Simulation summary

When La substituting for Ba in BaMn2Sb2 in I4/mmm (1 in 5) is calculated with GGA-PBEsol, the lattice constant a is 4.282 Å, the lattice constant c is 13.41 Å, the mean distance from the doped site to its 8 nearest neighbours is 3.463 Å and the change in volume per atom is -2.754 %. In experiments on KMnF3 (Pm-3m), a = 4.182 Å (cubic perovskite, X-ray diffraction). When cubic perovskite potassium manganese fluoride in Pm-3m is calculated with GGA-PBEsol, the lattice constant a is 4.182 Å. We ran GGA-PBE on Ge replacing Ga in chalcopyrite silver gallium sulfide in I-42d (1 in 8) and found that its lattice constant a is 5.792 Å, its lattice constant c is 10.76 Å, its mean distance from the doped site to its 4 nearest neighbours is 2.420 Å and its change in volume per atom is 1.024 %. When InGaAl2O6 in P1 is calculated with r²SCAN, the lattice constant a is 3.046 Å, the lattice constant b is 5.926 Å and the lattice constant c is 6.337 Å. We ran GGA-PBEsol on Pb replacing In (site 1 of 5) in monoclinic In5Sb4Bi in Cm (1 in 15) and found that its lattice constant a is 8.100 Å, its lattice constant b is 4.674 Å, its lattice constant c is 19.10 Å, its mean distance from the doped site to its 4 nearest neighbours is 2.955 Å and its change in volume per atom is 1.154 %. Measurements on NbOI2 (C2) find a = 15.113, b = 3.939, c = 7.528 Å (single crystal, 296 K, single-crystal X-ray diffraction, on the paper's own axes). We ran r2SCAN+D3(BJ) on monoclinic NbOI2 (niobium oxide diiodide) in C2 and found that its lattice constant a is 15.40 Å, its lattice constant b is 3.903 Å, its lattice constant c is 7.530 Å, its density is 5.520 g/cm³, its mean distance to the nearest neighbour is 2.332 Å and its β of the conventional cell is 105.4 °. We ran GGA-PBE on N replacing O in PdCoO2 delafossite (1 in 14) and found that its lattice constant a is 2.863 Å, its lattice constant c is 17.82 Å, its mean distance from the doped site to its 4 nearest neighbours is 1.877 Å and its change in volume per atom is -0.068 %. We ran GGA-PBEsol on rhombohedral Y2CoAgSb2 in R3m and found that its lattice constant a is 4.551 Å and its lattice constant c is 22.31 Å. When NaVO2 (C2/m) is measured, a = 5.222, b = 2.975, c = 5.649 Å (powder, 20 K, diffraction, on the paper's own axes). We ran GGA-PBEsol on NaVO2 in C2/m (under +1.5% of biaxial strain in the (001) plane ({0001} on the underlying hexagonal axes)) (remark: not the ground state) and found that its lattice constant a is 5.185 Å, its lattice constant b is 3.006 Å and its lattice constant c is 5.626 Å. We ran rev-vdW-DF2 on WMo3Se5Te3 in P3m1 and found that its lattice constant a is 3.389 Å and its lattice constant c is 26.82 Å. When monoclinic ordered Hf0.8Ti0.2Se2 in C2/m is calculated with r2SCAN+D3(BJ), the lattice constant a is 13.90 Å, the lattice constant b is 3.712 Å, the lattice constant c is 14.24 Å, the density is 7.016 g/cm³, the mean distance to the nearest neighbour is 2.626 Å and the β of the conventional cell is 91.81 °. Measurements on TlBi2 (P6/mmm) find a = 5.68, c = 3.37 Å (hexagonal AlB2-type, powder XRD). When hexagonal TlBi2 in P6/mmm is calculated with GGA-PBE, the lattice constant a is 5.722 Å, the lattice constant c is 3.464 Å, the density is 10.52 g/cm³, the mean distance to the nearest neighbour is 3.357 Å and the shortest distance between two atoms is 3.304 Å. When trigonal ordered Mg0.5Zn0.5O in P3m1 is calculated with GGA-PBE, the lattice constant a is 3.300 Å, the lattice constant c is 5.208 Å, the density is 4.114 g/cm³, the mean distance to the nearest neighbour is 1.996 Å and the shortest distance between two atoms is 1.985 Å. When tetragonal Ba2SrTi3O9 in P4mm is calculated with GGA-PBEsol, the lattice constant a is 3.940 Å and the lattice constant c is 12.01 Å. When Cl replacing S (site 3 of 3) in trigonal Hf2TiS3Se3 in P3m1 (1 in 12) is calculated with PBE+D3(BJ), the lattice constant a is 3.601 Å, the lattice constant c is 17.58 Å, the mean distance from the doped site to its 3 nearest neighbours is 2.591 Å and the change in volume per atom is 0.672 %. We ran GGA-PBE on Ba replacing Nd in rhombohedral LaNdH6 in R-3m (1 in 4) and found that its lattice constant a is 3.921 Å, its lattice constant c is 19.17 Å, its mean distance from the doped site to its 8 nearest neighbours is 2.559 Å and its change in volume per atom is 4.132 %.